In the lab, CuSbSe2 (Pnma) shows a formation enthalpy of -98.4 kJ/mol (at 298 K, by electromotive force measurements). r2SCAN predicts that CuSbSe2 (P3m1) (remark: doubtful: it includes the strain energy of another functional's geometry) has an E_form of -0.02 eV atom⁻¹.
SevenNet-l3i5 (machine-learned potential) predicts that orthorhombic SnZn3S4 (Cmmm, No. 65) has a V/N of 18.5 Å^3/atom.
PBE+D3(BJ) gives tetragonal Pd3Bi2AlI2 (I-4m2, No. 119) (at 1.5 GPa) a density of states within about 0.2 eV of the Fermi energy of 0.367 states/eV per atom.
PBE gives cubic LaPd3Se4 (Pm-3n, No. 223) (+1.5% biaxial strain in the (110) plane, other dimensions held) a nearest-neighbor distance averaged over all atoms of 2.612 angstrom, a shortest Se–X distance (X in the first shell) of 2.540 angstrom and a maximum first-shell bond length around selenium of 2.546 angstrom.
SevenNet-l3i5 (machine-learned potential) gives monoclinic MoMn3O8 (P2/m, No. 10) (remark: without LO-TO splitting) a top zone-centre optical mode of 656 cm^-1.
vdW-DF-cx gives monoclinic AuAg9InSn (Pm, No. 6) a V/N of 18.0 Å^3/atom.
PBE gives KLaTi2O6 (P4/mmm) (-0.8% biaxial strain in the (001) plane) a V/N of 12.1 Å^3/atom.
In the lab, SbAs (allemontite, R-3m) shows a density of 6.15 g/cm³. r2SCAN predicts that cubic SbAs (Pm-3m, No. 221) has a mass density of 7.186 g/cm³, a nearest-neighbor distance averaged over all atoms of 3.091 angstrom, a cell parameter a of 3.569 angstrom and an avg. NN distance at the As site (8 neighbors) of 3.091 angstrom.
PBEsol predicts that trigonal Sc2InGaO6 (P-3m1, No. 164) has a cell parameter a of 3.368 angstrom, a cell length c of 12.40 angstrom, a mass density of 5.049 g/cm³, a nearest-neighbor distance averaged over all atoms of 2.062 angstrom, a shortest Ga–X distance (X in the first shell) of 2.142 angstrom and a maximum first-shell bond length around gallium of 2.142 angstrom.
Experiment gives unstrained ZnS (hexagonal (C6v)) an electron mass of 0.28 m_e (single crystal). LDA gives 15R-ZnS (R3m) (-1% biaxial strain in the (0001) plane) a conduction-band effective mass of 0.15 m_0.
PBEsol predicts that tetragonal Hf2PbSiO8 (I-4m2, No. 119) has a mass density of 8.186 g/cm³, a nearest-neighbor distance averaged over all atoms of 1.879 angstrom, a cell parameter a of 6.714 angstrom, a cell length c of 6.483 angstrom and an avg. NN distance at the Pb site (4 neighbors) of 2.007 angstrom.
TPSS gives orthorhombic VPt2Si3 (Pmc2_1, No. 26) (+1.2% biaxial strain in the (001) plane) a density of states within about 0.4 eV of the Fermi energy of 0.365 states/eV per atom.